formula; space group; system; expt.; theory; remark; IP [eV]
antifluorite Rb2S; Fm-3m; (111) surface, 18.1 Å film; -; PBE+D4; -; 2.9
3R-molybdenum disulphide; R3m, #160; 2D sheet, 5 layers; MoS2 (2H monolayer, P63/mmc): ionisation energy = 6.02 eV (monolayer, UPS); HSE06@PBE; doubtful; 5.5
ClCs6IO2(11-20) surface; P-6m2, #187; 16.2 Å film; -; rev-vdW-DF2; -; 2.6
1T-platinum diselenide; -; 2D sheet, 1 layer; -; DFT (LDA); -; 5.9
Ga4AlAs5; R3m; (11-20) surface, 8.1 Å film; -; DFT (PBE); -; 5.0
rhombohedral cesium germanium trichloride(11-20) surface; -; 3.9 Å film; -; DFT (r2SCAN); -; 5.9
nickel tungstate(001) surface; P2/c, #13; 5.0 Å film; -; LAK; -; 7.3
LaO8Si2Ta(100) surface; I-4m2, #119; 3.4 Å film; -; DFT (PBEsol); -; 6.7
GaN2Sc(11-20) surface; P3m1, #156; 6.7 Å film; -; LAK; -; 4.6
wurtzite MgTe; P63mc; (10-10) surface, 7.9 Å film; -; DFT (PBEsol); -; 5.9
MgO2Zn(11-20) surface; R-3m, #166; 6.1 Å film; -; DFT (PBE); -; 4.9
SbScSeTe2; R3m, #160; 2D sheet, 1 layer; -; DFT (LDA); doubtful; 4.5
Ga2SSe; P63mc, #186; 2D sheet, 1 layer; -; r²SCAN+D3(BJ); doubtful; 6.5
β-gallium nitride(110) surface; -; 11.1 Å film; "GaN (P63mc): ionisation energy = 7.5 eV (p-type; sum of electron affinity and band gap)"; DFT (PBEsol); -; 5.8
3R-MoSSe; R3m, #160; 2D sheet, 2 layers; -; SCAN; doubtful; 4.6
AgBiCl2O; Cmcm, #63; 2D sheet, 1 layer; -; DFT (LDA); -; 4.4
In3SSe2; Cm, #8; 2D sheet, 1 layer; -; PBE+D3(BJ); -; 6.1
zinc-blende SiGe; F-43m; (110) surface, 5.9 Å film, hydrogen-capped; -; DFT (PBEsol); -; 4.7
monoclinic hafnia(001) surface; -; 10.5 Å film; -; r²SCAN+D3(BJ); -; 7.5
TiSSe; -; Fe substituting for Ti in a sheet, 8.33% Fe; -; DFT (LDA); doubtful; 6.4
Pb2SSe(110) surface; P2/m, #10; 3.7 Å film; -; DFT (PBEsol); -; 4.2
BiSbSe2Te; R3m, #160; 2D sheet, 2 layers; -; HSE06@PBE; -; 5.7
AsIn3PSb(11-20) surface; P3m1, #156; 6.5 Å film; -; DFT (PBE); -; 4.8
Br2Cs3I2Rb(10-10) surface; R-3m, #166; 7.4 Å film; -; DFT (PBE); -; 4.5